[GFN1-xTB (tight binding)] 4H-Si (space group P63/mmc): V/N = 22.0 Å³/atom; vs measured: Si (Fd-3m): volume 20.02 Å³/atom (300 K, diffraction)
[MACE-MPA-0 (machine-learned potential)] hexagonal YCo3B2 (space group #191): enthalpy of formation = -0.48 eV atom⁻¹
[r²SCAN+D3(BJ)] rh-indium oxide: CBM effective mass = 0.19 m_0; vs measured: In2O3 (Ia-3): electron mass 0.3 m_e (crystalline)
[PET-OMat-S (machine-learned potential)] tetragonal BaTi2Sb2S (space group #123): V/N = 24.8 Å³/atom
[PBE] SrPbTi2O6 (space group Fm-3m): shear modulus (VRH average) = 99.05 GPa, Young's modulus (Voigt–Reuss–Hill average) = 249.4 GPa, elastic modulus C11 = 297.9 GPa, elastic modulus C12 = 109.6 GPa, elastic modulus C44 = 102.5 GPa
[rigid-ion Morse (force field)] tetragonal CaSrTi2O6 (space group #99), biaxially strained by -3% in the (001) plane (remark: doubtful: it relaxed to a cell whose proportions differ from the given one's by over 8%): E_strain = 20.61 meV atom⁻¹, average in-plane stress (σ_xx + σ_yy)/2 (tensile > 0) = -9.896 GPa
[LDA] 2H-tungsten ditelluride: bulk modulus K = 51 GPa
[PBEsol] monoclinic Sc2AlBN4 (space group #6): V/N = 9.8 Å³/atom
[HSE06] orthorhombic GeSiO4 (space group #47): computed energy gap = 5.07 eV
[HSE06] cubic lanthanum chromite (space group #221) (remark: not the ground state): computed energy gap = 3.07 eV; vs measured: LaCrO3 (orthorhombic, Pnma): optical gap 3.4 eV (optical measurement)
[PET-OMat-S (machine-learned potential)] orthorhombic MnFeNi2P2 (space group #31): V/N = 11.2 Å³/atom
[PBE] TiSSe, 2D form, in the ZrSSe lattice (remark: doubtful): ionization potential (IP) = 5.87 eV
[r2SCAN] Ga6N3P2As (space group P3m1), +2.4% biaxial strain in the (0001) plane, other dimensions held: electronic density of states near the Fermi level (within about 0.4 eV) = 0.055 states/eV per atom, E_strain = 13.79 meV atom⁻¹, average in-plane stress (σ_xx + σ_yy)/2 (tensile > 0) = 5.491 GPa
[PBE+D3(BJ)] orthorhombic WMoSe6 (space group #51), at a pressure of 1 GPa: a-axis lattice constant = 9.186 angstrom, unit-cell parameter b = 9.144 angstrom, lattice parameter c = 5.898 angstrom, crystallographic density D_x = 5.052 g/cm³, nearest-neighbor distance averaged over all atoms = 2.338 angstrom, shortest Mo–neighbor distance in the first coordination shell = 2.240 angstrom
[PBEsol] tetragonal ScSn2BiO6 (space group #123): crystallographic density D_x = 6.970 g/cm³, nearest-neighbor distance averaged over all atoms = 2.182 angstrom, a-axis lattice constant = 4.129 angstrom, lattice parameter c = 8.208 angstrom, ⟨d⟩ from the Sn site to its 12 NNs = 2.926 angstrom
[PBE] tetragonal HZO (space group #115), in the HfGeO4 lattice: static dielectric constant κ = 44.9; vs measured: Hf0.5Zr0.5O2 (alloy, mixed orthorhombic/tetragonal): static permittivity 36 (298 K, 10 nm ALD film, oxygen-rich (10 s ozone dose), 1 kHz, zero bias, small-signal capacitance)
[WC] hexagonal Ta2WCN2 (space group #187): electronic density of states near the Fermi level (within about 0.2 eV) = 0.272 states/eV per atom
[revTPSS] rhombohedral octalithium stannate (space group #148): computed energy gap = 4.19 eV
[LDA] hexagonal magnesium sulfide (space group #186), initial space group P63mc: V/N = 22.4 Å³/atom; vs measured: MgS (Fm-3m): volume 17.61 Å³/atom (diffraction)
[HSE06@PBE] rhombohedral RbBiSe2 (space group #166): computed energy gap = 1.63 eV
[HSE06] indium antimonide-I: computed minimum direct band gap = 0.209 eV; vs measured: band gap 0.17 eV (298 K, direct)
[PBEsol] Mg5Cd2O7 (space group C2/m), -3% biaxial strain in the (001) plane: average in-plane stress (σ_xx + σ_yy)/2 (tensile > 0) = -9.987 GPa
[HSE06@PBE] theta-alumina, [001] axis strained uniaxially by +2.4%: computed energy gap = 6.35 eV; vs measured: unstrained Al2O3 (θ, C2/m): band gap 7.4 eV
[PBEsol] tetragonal NaGa4 (space group #139) (remark: without LO-TO splitting): highest phonon wavenumber at q = 0 (without LO–TO splitting) = 250 cm^-1
[PBEsol] LaRh2InBi (space group I4mm): electronic density of states near the Fermi level (within about 0.2 eV) = 0.716 states/eV per atom
[rev-vdW-DF2] h-boron nitride, [1-100] axis strained uniaxially by -3%: V/N = 8.8 Å³/atom; vs measured: unstrained BN (P63/mmc): volume 9.04 Å³/atom (diffraction)
[WC] rhombohedral NaLiBi2F12 (space group #166): computed minimum direct band gap = 2.627 eV
[PBEsol] hexagonal WPdGe (space group #189): electronic density of states near the Fermi level (within about 0.2 eV) = 0.703 states/eV per atom
[SevenNet-l3i5+D3(BJ) (machine-learned potential)] rhombohedral Li8ZrO6 (space group #148), strained +1.8% in shear between [11-20] and [1-100]: E_strain = 0.511 meV atom⁻¹, τ = 1.032 GPa
[PW91] rhombohedral AuGaTe2 (space group #160): electronic density of states near the Fermi level (within about 0.2 eV) = 0.275 states/eV per atom
[PBE] tetragonal SrZnSn2O6 (space group #123) (remark: doubtful): directionally averaged hole effective mass (harmonic mean) = 1.229 m_0
[PET-OMat-S (machine-learned potential)] trigonal LiAu2H6 (space group #150): enthalpy of formation = 0.10 eV atom⁻¹